First-principles data

| formula | space group | theory | remark | result | lab value |
|---|---|---|---|---|---|
| orthorhombic Y5Ga6 | Cmmm | r2SCAN meta-GGA | - | electrons per atom (filled shells, Y 4d) 1.9; band centre from the Fermi level (filled shells, Y 4d) -1.62 eV; electrons per atom (filled shells, Ga 4s) 1.0; band centre from the Fermi level (filled shells, Ga 4s) -6.45 eV; electrons per atom (filled shells, Ga 4p) 2.4; band centre from the Fermi level (filled shells, Ga 4p) -2.12 eV | - |
| YNi2Ge2 | I4/mmm | r2SCAN meta-GGA | - | reflectance (450 nm) 40 %; reflectance (550 nm) 39 %; reflectance (633 nm) 40 %; reflectance (650 nm) 42 % | - |
| tetragonal dicobalt boride | I4/mcm | r2SCAN + SOC | - | magnetic anisotropy constant -1.99 MJ/m³; magnetic anisotropy energy -0.16 meV per magnetic atom; spin magnetisation 1.23 T | net moment 0.54 μB/atom (at a low temperature, by magnetometry, on a single crystal) |
| Ni2Ge | P-1 | r2SCAN meta-GGA | - | nearest neighbours (Ni–Ge) 2.33 Å | - |
| tetragonal platinum monosulfide | P42/mmc | r2SCAN meta-GGA | - | electron density of states mass 1.1 m_e; effective density of conduction states at 300 K 2.9e+19 per cm³; distance to the next conduction band 0.91 eV; hole mass 0.83 m_e; hole density of states mass 3.2 m_e; effective density of valence states at 300 K 1.4e+20 per cm³ | - |
| tetragonal Ho2Ti3Si4 | P41212 | r2SCAN meta-GGA | - | mean Bader charge (Ho) 1.44 e; mean Bader charge (Ti) 1.21 e; mean Bader charge (Si) -1.62 e | - |
| C14H14ClNO4 | Cc | r2SCAN+rVV10 | - | volume 9.8 Å³/atom | - |
| monoclinic Sr5Zn2Sn5 | C2/m | r2SCAN meta-GGA | - | reflectance (450 nm) 45 %; reflectance (550 nm) 48 %; reflectance (633 nm) 53 %; reflectance (650 nm) 53 % | - |
| monoclinic Ba2Ni2ClF7 | P21/m | r2SCAN+U shifted to the HSE06 gap | - | refractive index at long wavelengths 1.62; electronic permittivity 2.61; refractive index at 589 nm 1.63; birefringence at long wavelengths 0.046; birefringence at 589 nm 0.051; Abbe number 62 | - |
| FrRb3Au4 | R-3m | r2SCAN meta-GGA | - | energy of formation -0.29 eV/atom | - |
| monoclinic C11H15NO4 | P21 | r2SCAN+rVV10 | - | electron mass (along b) 7.6 m_e; electron mass (at 3° from a) 11 m_e | - |
| tetragonal Ca3EuMn2O8 | P4mm | r2SCAN+U | - | mean Bader basin volume (Ca) 11.8 Å³; mean Bader basin volume (Eu) 15.6 Å³; mean Bader basin volume (Mn) 6.5 Å³; mean Bader basin volume (O) 12.9 Å³ | - |
| monoclinic Rb3SmY2S6 | C2/m | r2SCAN+rVV10 | - | nearest neighbours (Y–S) 2.77 Å; nearest neighbours (Sm–S) 2.81 Å; nearest neighbours (Rb–S) 3.28 Å | - |
| monoclinic BeCN2 | Cm | r2SCAN+rVV10 | - | elastic constant (C11) 38.6 GPa; elastic constant (C12) 12.7 GPa; elastic constant (C13) 62.3 GPa; elastic constant (C22) 775 GPa; elastic constant (C23) 129 GPa; elastic constant (C33) 635 GPa | - |
| orthorhombic Ca2SnBi5 | Cmmm | r2SCAN+rVV10 | - | elastic constant (C11) 57.5 GPa; elastic constant (C12) 49.5 GPa; elastic constant (C13) 48.1 GPa; elastic constant (C22) 53.3 GPa; elastic constant (C23) 47.7 GPa; elastic constant (C33) 56.6 GPa | - |
| orthorhombic C11H10N4O | Aea2 | r2SCAN+rVV10 | - | mean Bader basin volume (C) 9.3 Å³; mean Bader basin volume (H) 5.2 Å³; mean Bader basin volume (O) 15.9 Å³; mean Bader basin volume (N) 14.7 Å³ | - |
| tetragonal ErOs2Si2 | I4/mmm | r2SCAN meta-GGA | - | unscreened plasma energy of free electrons 4.80 eV; least unscreened plasma energy over polarisations 4.45 eV; lowest plasmon 21.25 eV; plasmonic quality −ε1/ε2 at 633 nm 0.04; sunlight absorbed by an opaque piece 47 %; daylight through a 10 nm film 46 % | - |
| Ba2ErRuO6 | Fm-3m | HSE06 hybrid DFT | 4f levels left out | computed least direct gap 2.35 eV | - |
| trigonal RbLaPuCl6 | P-31c | r2SCAN+U | - | quadrupole coupling size (La) 13.0 MHz; highest NQR line (La) 2.78 MHz; field gradient Vzz (Cl) -2.57 ×10²¹ V/m²; field gradient's asymmetry (Cl) 0.21; quadrupole coupling size (Cl) 5.08 MHz; highest NQR line (Cl) 2.56 MHz | - |
| tetragonal Ir3Zn5 | I4/mmm | r2SCAN meta-GGA | - | width of hyperbolic range 0.00 eV; mean interband ε2 from 800 to 2500 nm 32 | - |
| hexagonal Sc6Zr2Ag | P-62m | r2SCAN meta-GGA | - | bulk modulus 68 GPa | - |
| orthorhombic thallium(I) chromate | Pnma | r2SCAN meta-GGA | - | electrons per atom (filled shells, Tl 6s) 1.8; band centre from the valence band top (filled shells, Tl 6s) -2.56 eV; electrons per atom (filled shells, Tl 6p) 0.5; band centre from the valence band top (filled shells, Tl 6p) -3.20 eV; electrons per atom (filled shells, Cr 3d) 3.9; band centre from the valence band top (filled shells, Cr 3d) -3.94 eV | - |
| tetragonal Y4AgIn3 | P4/mmm | r2SCAN meta-GGA | - | states at the Fermi level per eV per atom of its element (Y 4d) 0.89; states at the Fermi level per eV per atom of its element (Ag 4d) 0.094; states at the Fermi level per eV per atom of its element (In 5s) 0.030; states at the Fermi level per eV per atom of its element (In 5p) 0.24 | - |
| zinc-blende cobalt monoxide | F-43m | GW (G₀W₀@r2SCAN) | - | computed band gap 1.07 eV | - |